Simulation summary

Compound; Space group; Case; experiment; Theory; Result
tetragonal tricarbon tetranitride; I-42m, tetragonal; -; -; r²SCAN; enthalpy of formation 0.6 eV atom⁻¹
half-Heusler LuAuSn; -; -; volume = 23.58 Å³/atom (diffraction); r²SCAN; atomic volume 24 A^3/atom
trigonal Li2HfP2; P-3m1, trigonal; -; -; r²SCAN+rVV10; enthalpy of formation -1.1 eV atom⁻¹
orthorhombic KCaBi; Pnma, orthorhombic; temperature: 300; -; Boltzmann equation in r²SCAN; average κL (r2SCAN, 300 K) 1.38 W m-1 K-1